Computed values

- Li4NbCu3O8 in C2/m, +1.5% biaxial strain in the (001) plane: GGA-PBEsol spin polarization near E_F -0.04 %, half-trace of the in-plane stress tensor (compression negative) 3.226 GPa
- wolframite-type iron(II) tungstate: GGA-PBEsol magnetic moment 0.67 μB per atom
- Ga5NSb4 in P4/mmm: PET-OMAD-S (machine-learned potential) lowest zone-center optical phonon frequency (negative if imaginary) -194.1 cm⁻¹
- La3AgSiS7 in P63, -0.5% biaxial strain in the (0001) plane: GGA-PBE volume 23.0 A^3/atom [observed: unstrained La3AgSiS7 (P63): volume 22.67 Å³/atom (293 K, diffraction)]
- SnGeSb4Te8 in P1: SevenNet-l3i5+D3(BJ) (machine-learned potential) lowest zone-center optical phonon frequency (negative if imaginary) 26.71 cm⁻¹
- NaMgHBr2 in Pmmm, at 1 GPa: HSE06@PBE calculated minimum vertical band gap 5.157 eV
- Ge5Si3 in R3m, +1.5% biaxial strain in the (0001) plane: GFN1-xTB (tight binding) calculated energy band gap 0.23 eV
- titania in P3121, +1% uniaxial strain along [0001], other dimensions held: rSCAN calculated energy band gap 3.73 eV [observed: unstrained TiO2 (phase not stated): band gap 3.0 eV (bulk)]
- Hf4S7Se in R3m: HSE03 calculated energy band gap 1.10 eV
- As4S4TeSe in Imm2, +1.5% uniaxial strain along [100]: r2SCAN+D3(BJ) elastic strain energy 1.324 meV per atom, σ (uniaxial, tension positive) 1.045 GPa
- Ti2NiCu in P21/m, +0.75% uniaxial strain along [001]: MACE-MPA-0 (machine-learned potential) elastic strain energy 0.404 meV per atom, σ (uniaxial, tension positive) 1.236 GPa
- tetragonal tungstic oxide in P4/ncc: rSCAN (remark: doubtful: it includes the strain energy of another functional's geometry) ΔH_f -2.32 eV/atom [observed: WO3 (P21/c): formation enthalpy -838.6 kJ/mol (298 K)]
- sodium tetrathiostannate in P-421c, -1% uniaxial strain along [110]: LDA calculated minimum vertical band gap 2.031 eV
- half-Heusler ZrNiSn in F-43m: revPBE volume 19.6 A^3/atom [observed: volume 19.04 Å³/atom (diffraction)]
- InGaN2 in P3m1, +3% biaxial strain in the (0001) plane: GGA-PBEsol lattice constant a 3.454 Å, c 16.20 Å, density 6.325 g cm⁻³, mean nearest-neighbour distance 2.023 Å, minimum first-shell coordination distance d_min of Ga 1.932 Å, maximum first-shell bond length around gallium 2.068 Å
- AuPZr2O6 in P4/mmm: GGA-PBEsol ΔH_f -1.62 eV/atom